Calculated properties

compound, symmetry, case, method, V/N [Å^3/atom], lab value
K3SnBS5, P21/m, -, r2SCAN+rVV10, 27, -
Cd3Ni2Ge, Fd-3m, -, r2SCAN+rVV10, 15, -
TaCuS3, Pnma, -, DFT (r2SCAN), 20, volume = 19.80 Å³/atom (diffraction)
KMg4P3, R-3m, -, DFT (r2SCAN), 23, -
Heusler MnNi2Sb, Fm-3m, -, DFT (r2SCAN), 14, volume = 13.50 Å³/atom (diffraction)
Al8InNa6Rb17F48, Fm-3m, -, DFT (r2SCAN), 15, -
GaCu3P2, I-42d, -, HSEsol, 14, -
Al2Gd2CaLi4N6, C2/m, -, DFT (r2SCAN), 12, -
MnFe2S4, I-4, -, DFT (r2SCAN), 21, -
NZP-type sodium zirconium arsenate, -, -, DFT (r2SCAN), 16, volume = 15.52 Å³/atom (diffraction)
AgHIF, Cmc21, -, r2SCAN+rVV10, 20, -
Mn2Ir3Pt2, I4/mmm, -, DFT (r2SCAN), 14, -
As2TeSe2, C2/m, -, r2SCAN+rVV10, 26, -
Y2S3 (diyttrium trisulfide), Pnma, -, r2SCAN+rVV10, 21, "Y2S3 (P21/m): volume = 23.57 Å³/atom (293 K, diffraction)"
Al8Li3FrSb4Te8, I-4m2, -, r2SCAN+D4, 31, -
Al2SiO4F2, Pnma, -, hybrid DFT (HSE06), 10, volume = 9.60 Å³/atom (diffraction)
LiMnPO4 (lithium manganese(II) phosphate), Cmcm, -, DFT (r2SCAN), 10, LiMnPO4 (Pnma): volume = 10.81 Å³/atom (diffraction)
Ta2Pt3Se4S4, Pbam, -, r2SCAN+rVV10, 21, -
Al2Zn3Ba3KSi18, P23, -, DFT (r2SCAN), 21, -
Ti7N8, R-3m, -, DFT (r2SCAN), 9, -
V2P3O12, R-3, -, r2SCAN+U, 13, V2P3O12 (P21/c): volume = 12.20 Å³/atom (diffraction)
SrCa2GeS4, P31, -, DFT (r2SCAN), 24, -
TiLa2O5, C2/c, -, hybrid DFT (HSE06), 17, "TiLa2O5 (Pnma): volume = 15.46 Å³/atom (293 K, diffraction)"
Ti5Cu2O11, P1, non-spin-polarized, r2SCAN+U, 13, -